DFT results

Ta8SiC3 [P-3m1] / HSE06 / cell volume per atom: 14.7 Å³ per atom
TbMn2B2 [I4/mmm] / GGA-PBEsol (remark: not the ground state) / cell volume per atom: 11.2 Å³ per atom
tristrontium dinitride (Sr3N2) [R-3c] / PET-OMAD-S (machine-learned potential) / cell volume per atom: 21.9 Å³ per atom
InZn3Ba [I4mm] / r²SCAN / cell volume per atom: 23.9 Å³ per atom
Al4N3P [Pmm2] / r²SCAN / cell volume per atom: 12.4 Å³ per atom
CuRhCa2N [P4/mmm] / SG4 / cell volume per atom: 18.1 Å³ per atom
Sn2InPtBa [Imm2] / GAM / cell volume per atom: 29.0 Å³ per atom
TiNbVN3 [Cm] / GGA-PBEsol / cell volume per atom: 9.5 Å³ per atom
BiGaWO6 [P312] / r²SCAN / cell volume per atom: 12.7 Å³ per atom
ordered Rb0.5Na0.5Ag2AuS2 [C2/m] / HSE06 / cell volume per atom: 29.3 Å³ per atom
CrB-type niobium monoboride [Cmcm] / SCAN+rVV10 / cell volume per atom: 11.3 Å³ per atom; vs experiment: volume = 11.39 Å³/atom (diffraction)
Nb4Se3S5 [Cm] / HSE06+D3(BJ) / cell volume per atom: 18.6 Å³ per atom
Ba2SrNb2O8 [R-3m] / GGA-PBEsol / cell volume per atom: 16.6 Å³ per atom
SnGe2Pb2 [Cm] / PET-MAD-S 1.6 (machine-learned potential) / cell volume per atom: 32.3 Å³ per atom
ordered Hf0.5Ti1.5C [Pm] / GGA-PBEsol / cell volume per atom: 13.7 Å³ per atom
ordered In0.8Ga0.2P0.2As0.8 [Imm2] / PET-OMat-S (machine-learned potential) / cell volume per atom: 27.8 Å³ per atom
WMoRuPt [Ama2] / GGA-PBEsol / cell volume per atom: 14.9 Å³ per atom
Cr6S [P-31m] / GAM / cell volume per atom: 12.1 Å³ per atom
Hg4Mg2Se5S [Cm], under biaxial strain of +0.75% in the (100) plane / GGA-PBEsol / cell volume per atom: 27.4 Å³ per atom
ordered In0.4Ga0.2Al0.4N [I-4m2] / GGA-PBEsol / cell volume per atom: 12.5 Å³ per atom
Zr4Sn3HfN2 [Fmmm] / r²SCAN / cell volume per atom: 19.5 Å³ per atom
PbGe3 [C2/m] / LDA / cell volume per atom: 25.4 Å³ per atom
Zr2AuC [R-3m] / r²SCAN / cell volume per atom: 17.1 Å³ per atom
KPH2 [Imm2] / SOGGA / cell volume per atom: 19.4 Å³ per atom